Computed values

* Al1 As1 N2 Zr4 (P-6m2), using the Ti4AlAsN2 cell parameters: AM05 density of states within about 0.2 eV of the Fermi energy 0.315 states/eV per atom
* fcc palladium, (111) biaxial strain, ε = +0.75%: rMS-RPBEl density of states within about 0.2 eV of the Fermi energy 2.129 states/eV per atom, average Fermi velocity 3.008 10⁵ m/s, ħω_p (directional average) 7.355 eV, ħω_p,ab 7.259 eV, ωp ∥ c 7.543 eV, ρ × λ (directional average) 4.351 10⁻¹⁶ Ω m²; vs measured: unstrained Pd (Fm-3m): plasma energy 6.5 eV (crystalline, Drude range up to 0.16 eV, damping 0.16 eV, optical), plasma energy 5.46 eV (Drude fit by eye to infrared optical constants)
* Mo2SiGe (P2/m): WC density of states within about 0.2 eV of the Fermi energy 0.826 states/eV per atom, average Fermi velocity 5.271 10⁵ m/s
* Si1 Zn1 (P2_1/m): r2SCAN+D3(BJ) density of states within about 0.2 eV of the Fermi energy 0.187 states/eV per atom
* ScSi (Pnma), on the lattice of TiSi: DFT (PBEsol) density of states within about 0.2 eV of the Fermi energy 0.542 states/eV per atom
* alpha-titanium, [11-20]–[1-100] shear strain: +1.5%: r2SCAN meta-GGA density of states within about 0.2 eV of the Fermi energy 0.942 states/eV per atom, average Fermi velocity 3.091 10⁵ m/s, strain energy 0.690 meV/atom, shearing stress 0.786 GPa
* MnVF6 (R-3): BLYP density of states within about 0.2 eV of the Fermi energy 0.836 states/eV per atom, spin polarisation in the vicinity of the Fermi level 100 %, max. atomic spin moment ms 4.272 μ_B
* Sn2Se3Te (P3m1): r2SCAN+D3(BJ) density of states within about 0.2 eV of the Fermi energy 0.151 states/eV per atom